DFT results

Mg4 Sn3 (100) surface [Immm], 8.1 Å thick film
functional: HSE06
near-Fermi-level density of states (DOS, window half-width ≈ 0.2 eV): 0.380 states/eV per atom

Co4 Ge2 La1 Sc3 Si2 [I4mm]
functional: r²SCAN+rVV10
near-Fermi-level density of states (DOS, window half-width ≈ 0.4 eV): 0.670 states/eV per atom
excess enthalpy over a mechanical mixture of P4mm La$_{2}$Co$_{2}$GeSi and P4mm Sc$_{2}$Co$_{2}$GeSi: 62.15 meV atom⁻¹

F6 Rb1 Tc1 [R$\bar{3}$m]
functional: PBEsol
remark: doubtful: the average over energy may be far from the value at the Fermi level itself, and can even change the other way
near-Fermi-level density of states (DOS, window half-width ≈ 0.4 eV): 1.036 states/eV per atom

Au1 Ba1 F6 Fe1 [C2]
functional: HSE06
remark: doubtful: two programs disagree under PBEsol
calculated bandgap: 2.87 eV

Cu1 Hg1 In1 Te3 [Cm], neutral Cu$_{\mathrm{i}}$, relative to the pure elements, supercell of 36 atoms
functional: rev-vdW-DF2
remark: doubtful: it includes the strain energy of another functional's geometry
defect formation enthalpy ΔH$_{f}$: 1.20 eV

Se2 Te1 Zn3 [P3m1], Bi$_{\mathrm{Se}}$ (site 1 of 4), on 1 of 16 sublattice sites
functional: DD-PBE0
remark: doubtful: a missing or small moment may come from starting with too little spin, or none
calculated widest DOS gap near the Fermi level E$_{F}$: 0.919 eV
net magnetic moment of the simulation cell (spin only): 0.000 Bohr magnetons
largest local magnetic moment (spin contribution): 0.000 Bohr magnetons

In5Al2P7 [P1], Cd substituting for In (site 3 of 5), 1 in 10
functional: rSCAN
calculated widest DOS gap near the Fermi level E$_{F}$: 1.541 eV
calculated electronic gap between occupied and empty levels: 0.000 eV

Pt2Si [I4/mmm], Sb substituting for Pt, 12.5% Sb
functional: PBEsol
near-Fermi-level density of states (DOS, window half-width ≈ 0.4 eV): 0.405 states/eV per atom

Bi1 In1 S2 (010) surface [C2/m], 9.3 Å thick film
functional: LDA
remark: doubtful
WF: 4.82 eV

Co1 Ge2 Si2 W1 [P4/mmm], neutral V$_{\mathrm{Ge}}$, 24-atom supercell
functional: optB88-vdW
near-Fermi-level density of states (DOS, window half-width ≈ 0.4 eV): 0.320 states/eV per atom

B2 RhAl, Bi at the Al position, 1 out of 16
functional: WC
near-Fermi-level density of states (DOS, window half-width ≈ 0.4 eV): 0.492 states/eV per atom

L12 TiPt3 [Pm-3m], Sc substituting for Pt, 1 in 24
functional: r²SCAN+SOC
near-Fermi-level density of states (DOS, window half-width ≈ 0.4 eV): 0.675 states/eV per atom

cadmium monosulfide [R3m]
functional: r2SCAN
cell volume per atom: 25.4 Å3/atom
experiment: CdS (F-43m): volume 24.81 Å³/atom (diffraction)

LaVO4 [P21/c]
functional: PBEsol
a: 6.661 Å
lattice constant b: 7.245 Å
cell parameter along the c axis: 8.323 Å
lattice parameter β (conventional cell): 125.5 deg
experiment: b = 7.276, c = 6.717 Å (monoclinic monazite, 300 K, P21/n setting, powder XRD, on the paper's own axes)

Ag1 Co1 (11$\bar{2}$0) surface [P3m1], 6.7 Å thick film
functional: HSE12
remark: doubtful: it includes the strain energy of another functional's geometry
specific surface energy: 1.10 J m⁻²

C1 O5 Sc5 [C2/m]
functional: r2SCAN
near-Fermi-level density of states (DOS, window half-width ≈ 0.4 eV): 0.183 states/eV per atom

B3 Nb1 [C2/c]
functional: MACE-MPA-0 (machine-learned potential)
compression modulus: 313 GPa

As1 Nb2 Ti1 [P1], neutral V$_{\mathrm{Nb}}$ (14-fold site), relative to the pure elements, supercell of 32 atoms
functional: PET-OMat-S (machine-learned potential)
defect formation enthalpy ΔH$_{f}$: 2.79 eV

L10 NiPt
functional: r2SCAN
near-Fermi-level density of states (DOS, window half-width ≈ 0.4 eV): 1.040 states/eV per atom
spin polarization near the Fermi level: -55.93 %
largest local magnetic moment (spin contribution): 0.881 Bohr magnetons
experiment: Ni0.5Pt0.5 (alloy, Fm-3m): ordered moment 0.28 μB (for Ni, magnetic diffuse neutron scattering)

Al1 Cu3 Pt4 (100) surface [C2/m], 7.9 Å thick film
functional: PBEsol
specific surface energy: 2.14 J m⁻²

Cd5 S2 Se3 [Cm], Al$_{\mathrm{Cd}}$ (site 4 of 5), on 1 of 15 sublattice sites
functional: r2SCAN
a: 7.379 Å
lattice constant b: 4.263 Å
cell parameter along the c axis: 17.49 Å
mean dopant-site bond length (CN = 4): 2.343 Å
volumetric strain based on volume per atom: -0.627 %

barium metasilicate (001) surface [P2$_{1}$2$_{1}$2$_{1}$], 6.2 Å thick film
functional: PBEsol
IP: 5.06 eV

Cu5 Ni4 (100) surface [I4/mmm], 11.2 Å thick film
functional: HSE06
remark: doubtful: it includes the strain energy of another functional's geometry
specific surface energy: 1.04 J m⁻²

Pd1 Pt1 Si4 [Fdd2]
functional: r2SCAN
excess enthalpy over a mechanical mixture of Pnnm PtSi$_{2}$ and Pnnm PdSi$_{2}$: -1.381 meV atom⁻¹